When the Cu-In compound CuIn₃ in P6₃/mmc is calculated with r2SCAN, the computed bandgap is 0.00 eV.
When Ta2RuCo in P4/mmm is calculated with SCAN, the total magnetic moment per atom is 0.00 μ_B/atom.
When the Sc-Hf-Au compound ScHfAu₄ in C2/m is calculated with PET-OMat-S (machine-learned potential), the compression modulus is 135 GPa.
We ran LDA on the Ru-Co-Al compound Ru₃CoAl₄ in I4/mmm and found that its average volume per atom is 12.5 A^3/atom.
We ran HLE17 on Ge₃Cl₂Br₄ in P3̄m1 (+3.6% (0001) biaxial strain, out-of-plane dimension fixed) and found that its computed minimum vertical band gap is 3.195 eV.
When Zr3Se in Cmcm (+1.5% uniaxial strain along [010]) is calculated with HSE06, the average volume per atom is 20.7 A^3/atom.
When SiBr₃At in Pmn2₁ is calculated with PET-MAD-S 1.6+D3(BJ) (machine-learned potential), the G_VRH is 4.41 GPa, the E_Hill is 10.79 GPa and the polycrystalline Poisson's ratio ν (Hill average) is 0.224.
When the Ca-Mg-Cu-Ga compound Ca₂MgCu₄Ga₃ in P4̄m2 is calculated with PBEsol, the lowest zone-center optical phonon frequency (negative if imaginary) is 39.59 cm⁻¹.
We ran rev-vdW-DF2 on TeAsBr in P3m1 and found that its conduction-band effective mass is 0.22 m₀.
When the Ti-Au-Al compound TiAuAl in P6₃/mmc (+1.5% (101̄0) biaxial strain, out-of-plane dimension fixed) is calculated with PBEsol, the DOS near EF (about ±0.2 eV) is 0.946 states/eV per atom, the strain energy Es is 7.112 meV/atom and the mean in-plane normal stress in the tension-positive convention is 4.454 GPa.
We ran SevenNet-0 (machine-learned potential) on the Zr-Ga compound ZrGa₁₂ in Fm3̄m and found that its lowest zone-center optical phonon frequency (negative if imaginary) is -110.2 cm⁻¹.
We ran SevenNet-l3i5 (machine-learned potential) on the Rh-Pt compound Rh₅Pt₄ in I4/mmm (+0.75% [110] uniaxial strain) and found that its average volume per atom is 14.9 A^3/atom.
When alpha-PbO₂ (-2.4% [100] uniaxial strain) is calculated with HSE06, the computed bandgap is 0.18 eV. In the lab, unstrained PbO2 (β, P42/mnm) shows an optical gap of 1.7 eV.
When NiZrO₃ (nickel zirconium oxide) in R3̄ is calculated with HSE06, the density ρ is 5.764 g/cm3, the mean nearest-neighbour distance is 2.039 Å, the lattice parameter a is 5.320 Å, the cell length c is 13.96 Å and the mean bond length between the Zr site and its 6 nearest neighbours is 2.109 Å.
When TlInCl₆ (thallium indium chloride) in C2 is calculated with r2SCAN+D3(BJ) (remark: doubtful), the harmonic average of the effective mass of holes over crystal directions is 1.877 m₀.
When MnCoPt2Ni2 in P2/m is calculated with PBEsol (remark: without LO-TO splitting), the highest phonon wavenumber at q = 0 (without LO–TO splitting) is 285 cm⁻¹.
We ran PBEsol on Sc₂BiS (scandium bismuth sulfide) in R3̄m and found that its ΔHf is -1.32 eV/atom.
When CsTiSe₂ (cesium titanium selenide) in C2/c (under biaxial strain of -2% in the (100) plane) is calculated with HSE06, the largest atomic spin magnetic moment is 0.902 μB, the strain energy Es is 3.725 meV/atom and the mean in-plane normal stress in the tension-positive convention is -0.753 GPa.
We ran PBEsol on Co2AlIn in P-3m1 (on the lattice of Rh2AlIn) and found that its DOS near EF (about ±0.4 eV) is 0.814 states/eV per atom, its spin polarization near EF is -9.12 % and its largest atomic spin magnetic moment is 0.760 μB.
We ran r2SCAN on Zr₃Ti₃C₂N₄ in Pmm2 (-1.2% [010] uniaxial strain) and found that its DOS near EF (about ±0.4 eV) is 0.323 states/eV per atom, its strain energy Es is 2.582 meV/atom and its longitudinal stress in uniaxial tension (+) or compression (−) is -6.228 GPa.
We ran PBEsol on MgLa2SiO6 in R-3 and found that its computed minimum vertical band gap is 4.176 eV.
When BaSrScSbO6 in R3 (on the lattice of BaSrScBiO6) is calculated with GW (G₀W₀@r2SCAN), the computed bandgap is 5.50 eV.
When CuCrS₂ (copper chromium sulfide) in P6₃/mmc is calculated with PBEsol, the ΔHf is -0.47 eV/atom.
When La₂GeBr₂ in P3̄m1 (+2.25% shear deformation between [11̄00] and [112̄0]) is calculated with HSE06+D3, the mean nearest-neighbour distance is 3.061 Å, the shortest Br–neighbor distance in the first coordination shell is 3.084 Å and the longest Br–X distance (X = first-shell neighbor) is 3.096 Å.
We ran HSE06 on Fr3CuAg2As2 in C2/m and found that its conduction-band effective mass is 0.23 m₀.
When MgCu₂O₃ (magnesium copper oxide) in Pmmn (-0.5% [100] uniaxial strain) is calculated with optPBE-vdW, the average volume per atom is 10.4 A^3/atom. When unstrained MgCu2O3 (Pmmn) is measured, the volume is 9.94 Å³/atom (diffraction).
We ran MACE-MPA-0 (machine-learned potential) on CaCoS₂O₈ in C2/m (-1% [100] uniaxial strain) and found that its average volume per atom is 12.9 A^3/atom.
When Ir2Rh4Al3Cd3 in Pmmm (on the lattice of Ir2Rh4Al3Ga3) is calculated with LDA, the DOS near EF (about ±0.4 eV) is 0.346 states/eV per atom.
We ran SevenNet-l3i5 (machine-learned potential) on Cd3Zn3Se5Te in P3m1 and found that its ΔHf is -0.61 eV/atom.
We ran HSE06 on RuPd₄NiSi₃ (ruthenium palladium nickel silicide) in Amm2 and found that its average volume per atom is 13.4 A^3/atom.
When Ni₃Ga₂Se₂ (nickel gallium selenide) in R3̄m is calculated with rev-vdW-DF2, the average volume per atom is 15.3 A^3/atom.
When Al₈P₄As₃Sb in P3m1 is calculated with PBEsol (remark: doubtful: the gap is so narrow that the bands may be inverted), the harmonic average of the effective mass of holes over crystal directions is 0.279 m₀.